First-principles data

Compound, Symmetry, Case, measured, Theory, Remark, Result
ordered Ga0.5Al0.5, Pm, "Ge-on-Al substitution (Ge_Al) (next to 8 Al and 4 Ga), 1 in 16", -, DFT-PBEsol, -, lattice parameter a 4.871 Å; unit-cell parameter b 3.040 Å; cell length c 9.429 Å; ⟨d⟩ from the doped site to its 12 NNs 2.902 Å; relative change in volume per atom 0.344 %
LaTe3, -, "neutral vacancy on the Te sublattice (V_Te) (4-fold site) in a sheet, 32-atom cell, Te-rich", -, DFT-PBEsol, -, defect formation energy 0.80 eV
YTh3P7Cl, Cm, far pair, -, DFT-r2SCAN, doubtful, defect–defect interaction energy (negative if attractive) 1.381 eV
ordered Ga0.5In0.5N, R-3m, -, "Ga0.5In0.5N (alloy, wurtzite, P63mc): band gap 1.75 eV (film, 295 K, optical absorption)", DFT-PBEsol, -, theoretical smallest direct gap 0.612 eV
Al2PSb, R3m, "(11-20) surface, 4.1 Å film", -, WC, -, theoretical smallest direct gap 1.893 eV
In4GaAs4Sb, Cm, -, -, DFT-PBEsol, -, lattice parameter a 7.471 Å; unit-cell parameter b 4.314 Å; cell length c 17.76 Å
AlN, -, "neutral vacancy on the N sublattice (V_N) in a sheet, 32-atom cell", -, HSE03, -, theoretical largest E_g near the Fermi energy 3.287 eV; theoretical energy separation between the highest filled and lowest empty states 0.398 eV; net μ_spin per cell 1 μ_B; maximum local spin moment 0.028 μ_B
YSc2AlN4, R3m, -, -, PET-MAD-S 1.6 (machine-learned potential), -, C44 137.6 GPa
ordered Ta0.5Nb0.5B, Amm2, -, -, DFT-r2SCAN, -, density of states within about 0.4 eV of the Fermi energy 0.202 states/eV per atom
K5CuSb2, R-3m, "Ge-on-Sb substitution (Ge_Sb), under +1.2% of biaxial strain in the (0001) plane (on the ordered crystal's own axes), 1 in 8", -, DFT-HSE06, doubtful, theoretical largest E_g near the Fermi energy 0.605 eV
CaNi2As2, I4/mmm, -, -, DFT-PBE, -, cell volume per atom 16.8 A^3/atom
Co3NiSi8, Pmmm, "neutral vacancy on the Si sublattice (V_Si) (next to 2 Co and 2 Ni), 24-atom cell", -, DFT-PBEsol, -, average outward movement of the atoms coordinating the defect site -0.104 Å; greatest distance moved by any host atom 0.115 Å